DFT results

DFT-PBEsol predicts that Ru7Rh3 (space group P3m1) (+3% biaxial strain in the (10-10) plane) has a cell length c of 21.96 Å, a mass density of 12.11 g/cm³, an average distance from each atom to its closest neighbor of 2.645 Å, a minimum first-shell coordination distance d_min of Rh of 2.675 Å, a longest Rh–neighbour distance in the first coordination sphere of 2.800 Å and a strain along the (10-10) plane normal of -1.880 %.
DFT-r2SCAN predicts that magnesium silicon nitride (MgSiN2) (space group R3m) has a formation energy per atom of -1.0 eV/atom.
DFT-PBEsol predicts that a free-standing 2D crystal of YInTe2Cl2 (+4.8% biaxial strain in its plane) (remark: doubtful) has an ionization potential of 6.0 eV.
DFT-PBE gives GeSi3O8 (space group P2/m) (+1% biaxial strain in the (001) plane) a volume of 9 Å³ per atom.
DFT-PBEsol predicts that InCuGa2O4 (space group P-6m2) (+1.12% shear strain between [0001] and [11-20]) has a total energy per atom referenced to zero strain of 0.163 meV atom⁻¹ and a stress in shear of 0.425 GPa.
DFT (LDA) gives VSnTe4 (space group P2/m) (+0.75% shear strain between [100] and [010]) a total magnetic moment per atom of 0.0 μ_B/atom.
DFT-PBE predicts that Ti2NbTa2C5 (space group C2/m) (+1.5% biaxial strain in the (100) plane) has an a-axis lattice constant of 10.34 Å, a unit-cell edge length b of 3.182 Å, a cell length c of 7.780 Å, a mass density of 9.148 g/cm³, an average distance from each atom to its closest neighbor of 2.184 Å and a minimum first-shell coordination distance d_min of C of 2.165 Å.
DFT-PBEsol predicts that C54 TiSi2 (space group Fddd) (+3.6% biaxial strain in the (001) plane) has a density of states N(E) averaged over approximately EF ± 0.2 eV of 0.358 states/eV per atom, a total energy per atom referenced to zero strain of 34.84 meV atom⁻¹ and a mean in-plane normal stress in the tension-positive convention of 10.45 GPa.
PET-OMat-S (machine-learned potential) predicts that Sc2BN3 (space group Immm) has a volume of 10 Å³ per atom.
DFT-PBE gives Sn4Hf3GeN8 (space group Pm) (+1% biaxial strain in the (100) plane, other dimensions held) a hole effective mass mh* harmonically averaged over directions of 0.645 m_e.
revPBE predicts that Y2MnSe4 (space group Fd-3m) has a largest local magnetic moment (spin contribution) of 4.210 μB.
PBE+D3(BJ) predicts that Li5SbO (space group F-43m) (on the lattice of Li5BiO) has a hole effective mass mh* harmonically averaged over directions of 0.214 m_e.
DFT-PBE gives SnSi2O6 (space group C2) (on the lattice of TiSi2O6) an electron band mass of 0.60 m_e.
When LiFePO4 (Pnma) is measured, the ordered moment is 3.93 μB (olivine, single crystal, for Fe, 10 K, single-crystal neutron diffraction). DFT-HSE06 predicts that lithium iron phosphate (LiFePO4) (space group Pnma) (remark: not the ground state) has a largest local magnetic moment (spin contribution) of 3.711 μB.
PET-OMat-S (machine-learned potential) gives Li6CS (space group P-6m2) a c44 of 19.11 GPa, a Voigt-Reuss-Hill Poisson ratio ν_VRH of 0.343, a longitudinal sound velocity vl (polycrystalline) of 6.301 km s⁻¹, a S-wave velocity of the polycrystalline material of 3.084 km s⁻¹ and a Debye characteristic temperature from elastic data of 446.8 K.
SevenNet-l3i5+D3(BJ) (machine-learned potential) predicts that HfSn2SiO8 (space group Cmm2) has an incompressibility of 216 GPa.
DFT-PBEsol gives a free-standing 2D crystal of ZrTiTe4 (+3% biaxial strain in its plane) a total energy per atom referenced to zero strain of 11.65 meV atom⁻¹ and an avg. in-plane σ2D (tension > 0) of 1.522 N/m.
In experiments on MgSiO3 (Pbca), the volume is 10.41 Å³/atom (diffraction). DFT-PBEsol predicts that magnesium metasilicate (MgSiO3) (space group C2/m) has a volume of 9 Å³ per atom.
DFT-PBEsol predicts that Zn3VN3 (space group P63/mmc) has a volume of 12 Å³ per atom.
When Ga2O3 (C2/m) is measured, the band gap is 4.9 eV (direct). HSE06@PBE predicts that gallium oxide (Ga2O3) (space group R-3) has a calculated band gap of 4.4 eV.
MACE-MPA-0 (machine-learned potential) predicts that Hf5GaSn3 (space group P63/mcm) has a volume of 21 Å³ per atom.
Experiment gives unstrained TaVO5 (Pnma) a volume of 16.19 Å³/atom (diffraction). DFT-r2SCAN gives TaVO5 (space group Pnma) (-1.2% biaxial strain in the (001) plane) a volume of 16 Å³ per atom.
DFT-r2SCAN predicts that Ti4Pt3NiGe4 (space group R3m) has a volume of 17 Å³ per atom.
GW (G0W0 from PBEsol) predicts that Al4PAs2Sb (space group R3m) has a calculated direct gap Eg,dir of 1.596 eV.
DFT-PBE gives orthorhombic vanadium(III) phosphate (space group Cmcm) (remark: not the ground state) a total magnetic moment per atom of 0.3 μ_B/atom.
DFT-PBE predicts that ScTaN2F2 (space group P-4m2) (remark: without LO-TO splitting) has a top zone-centre optical mode of 607 cm⁻¹.
DFT-PBEsol gives Mg3GeZn2O6 (space group P3m1) a mass density of 4.128 g/cm³, an average distance from each atom to its closest neighbor of 1.985 Å, an a-axis lattice constant of 3.276 Å, a cell length c of 16.11 Å and a mean bond length between the Ge site and its 4 nearest neighbours of 2.203 Å.
In the lab, NaNbO3 (Pbcm) shows a smallest direct gap of 4.45 eV (295 K, spectroscopic ellipsometry). PW91 predicts that sodium niobate (NaNbO3) (space group Amm2) has a calculated direct gap Eg,dir of 2.840 eV.
DFT-PBE predicts that TaCo6Ge6 (space group P6/mmm) has a density of states N(E) averaged over approximately EF ± 0.4 eV of 0.771 states/eV per atom.
TPSS gives Mo2SiGe3 (space group Pm) a density of states N(E) averaged over approximately EF ± 0.4 eV of 0.130 states/eV per atom.
RPBE predicts that Dion–Jacobson layered perovskite CsLaNb2O7 (-1% uniaxial strain along [100]) has an electron band mass of 0.51 m_e.
DFT-PBE gives Mo6PtAl (space group Pm-3) (+3% uniaxial strain along [110], other dimensions held) a density of states N(E) averaged over approximately EF ± 0.2 eV of 0.581 states/eV per atom.